TbCoGa (#62), nonmagnetic calculation; PBE; shear modulus: 42 GPa; Young's modulus (Y): 111 GPa
EuHfO$_3$ (#167); PBE; density: 9.06 g cm⁻³; decomposition energy (negative if stable): 12 meV atom⁻¹; E$_{coh}$: 6.83 eV per atom
BiAsI5Cl (P-1, triclinic); r²SCAN+D4; magnetization M: 0.00 μ_B/atom
CaLu$_2$HfO$_6$ (#2); r²SCAN; magnetization M: 0.00 μ_B/atom
ordered Na2.5Li0.5Sb0.5P0.5 (#187); DD-RSH-CAM with spin-orbit coupling; calculated bandgap difference (lowest direct − fundamental, DD-RSH-CAM): 0.00 eV
Cs2TaSbTe2 (Cmcm, orthorhombic); PBE; mean atomic volume: 53.2 Å³ per atom
Ca$_3$Al$_2$N$_4$ (#15); PBE; mean atomic volume: 13.5 Å³ per atom; vs observed: volume = 13.42 Å³/atom (293 K, diffraction)
RbScHf$_2$O$_6$ (#164); r²SCAN+rVV10; calculated energy gap: 4.30 eV
MnAs$_2$O$_4$ (#4); r²SCAN+U; E$_{AFM}$ − E$_{FM}$ at the same geometry: -51.8 meV per magnetic atom; change in E$_{AFM}$ − E$_{FM}$ per 1% volume expansion: 1.51 meV per magnetic atom; ratio of local moment magnitudes in the ferromagnetic state to those in the antiferromagnetic state: 1.01
Li5Mn6N6 (I4/mmm); r²SCAN; E$_f$: -0.50 eV per atom
CaCu$_2$ (#74), element: H; r²SCAN; average H binding energy at interstitial sites: 0.41 eV per atom; ΔV/V$_0$ on H insertion: 12.9 %; hydrogen uptake in atoms per formula unit: 2; E$_{hull}$ of the H-filled phase (that phase excluded from the hull): 187 meV atom⁻¹
KSr2ScSe4 (Cmmm); G0W0 from r²SCAN; calculated E$_g$,dir − E$_g$ (G0W0, no excitonic effects): 0.00 eV